{"compound": "Ge4S3Te", "space_group": "Amm2", "method": "PBEsol", "frequency of the lowest Γ-point optical mode (negative values denote imaginary frequencies) [1/cm]": -88.94}
{"compound": "ScO2 (scandium oxide)", "space_group": "C2/m", "system": "+2.4% biaxial strain in the (001) plane, other dimensions held", "method": "PBEsol", "CBM effective mass [m0]": 1.61}
{"compound": "zinc-blende ZnO", "system": "+1.12% shear strain between [110] and [001]", "method": "DD-RSH-CAM", "theoretical energy gap [eV]": 3.20, "measured": "unstrained ZnO (zinc blende, F-43m): band gap = 3.27 eV"}
{"compound": "Cs2SCl4Br2", "space_group": "I4/mmm", "method": "HSE06", "B0 [GPa]": 9}
{"compound": "Ni2Cu7Sn3", "space_group": "P3m1", "system": "at 5 GPa", "method": "r²SCAN", "density of electronic states g(E) within roughly 0.4 eV on either side of the Fermi level [states/eV per atom]": 0.295}
{"compound": "intermetallic Zr4FeGa", "space_group": "P4/mcc", "method": "PET-OMat-S (machine-learned potential)", "Hill shear modulus [GPa]": 39.46, "Hill-averaged Young's modulus [GPa]": 104.2, "C11 [GPa]": 151.6, "C12 [GPa]": 85.84, "C13 [GPa]": 52.31, "C33 [GPa]": 186.1}
{"compound": "MgYPd5AsP", "space_group": "P4mm", "method": "rSCAN", "density of electronic states g(E) within roughly 0.2 eV on either side of the Fermi level [states/eV per atom]": 0.235}
{"compound": "B7P3As2Sb2", "space_group": "R3m", "method": "r²SCAN", "remark": "doubtful: the gap is so narrow that the bands may be inverted", "CBM effective mass [m0]": 0.34}
{"compound": "BaGa2B2O7", "space_group": "Cmcm", "method": "HSE06", "volume [Å³ per atom]": 12.5, "measured": "volume = 12.36 Å³/atom (diffraction)"}
{"compound": "intermetallic Ti2MoAl3", "space_group": "Cmmm", "method": "PBEsol", "E_form [eV/atom]": -0.35}
{"compound": "HfO3 (hafnium oxide)", "space_group": "Cmcm", "system": "+0.5% biaxial strain in the (010) plane", "method": "rev-vdW-DF2", "theoretical energy gap [eV]": 2.77}
{"compound": "intermetallic ScAuCd", "space_group": "P4/mmm", "method": "optB88-vdW", "E_form [eV/atom]": -0.54}
{"compound": "LaRh2P (lanthanum rhodium phosphide)", "space_group": "Cmmm", "method": "r²SCAN", "theoretical energy gap [eV]": 0.00}
{"compound": "WMo2S4Te2", "space_group": "P3m1", "method": "rev-vdW-DF2", "E_form [eV/atom]": -0.67}
{"compound": "GeIrSi", "space_group": "Pnma", "method": "WC", "density of electronic states g(E) within roughly 0.4 eV on either side of the Fermi level [states/eV per atom]": 0.356}
{"compound": "Ba2CdH6 (barium cadmium hydride)", "space_group": "I4/mmm", "method": "PBEsol", "E_form [eV/atom]": -0.38}
{"compound": "CsLaIn2Cl6 (cesium lanthanum indium chloride)", "space_group": "R3", "method": "TASK", "theoretical minimum direct energy gap [eV]": 3.838}
{"compound": "Mg3TaO4", "space_group": "Cmmm", "method": "PBEsol", "density of electronic states g(E) within roughly 0.2 eV on either side of the Fermi level [states/eV per atom]": 0.300}
{"compound": "Cd2La3YO8 (cadmium lanthanum yttrium oxide)", "space_group": "Amm2", "method": "LDA", "CBM effective mass [m0]": 0.62}
{"compound": "GeH4", "space_group": "I-43m", "method": "LDA", "remark": "doubtful: it includes the strain energy of another functional's geometry", "E_form [eV/atom]": 0.05}
{"compound": "intermetallic Au5In", "space_group": "P4/mmm", "method": "AM05", "density of electronic states g(E) within roughly 0.2 eV on either side of the Fermi level [states/eV per atom]": 0.362}
{"compound": "SrMoFeP2", "space_group": "I-4m2", "method": "LDA", "remark": "doubtful: it relaxed to a cell whose proportions differ from the given one's by over 8%", "volume [Å³ per atom]": 17.2}
{"compound": "Li2InScSSe3", "space_group": "P1", "system": "on the lattice of Li2InAlSSe3", "method": "PBE0", "theoretical energy gap [eV]": 4.07}
{"compound": "intermetallic Mn2FePb", "space_group": "P4/mmm", "method": "PBEsol", "remark": "without LO-TO splitting", "highest-frequency Γ mode without LO–TO splitting [1/cm]": 257}